C12H12Na2O14Rb2 (P-1): calculated and measured properties

Volume
- calculated, r2SCAN+rVV10: 10.66 Å³/atom
- expt.: 11.22 Å³/atom (300 K, diffraction)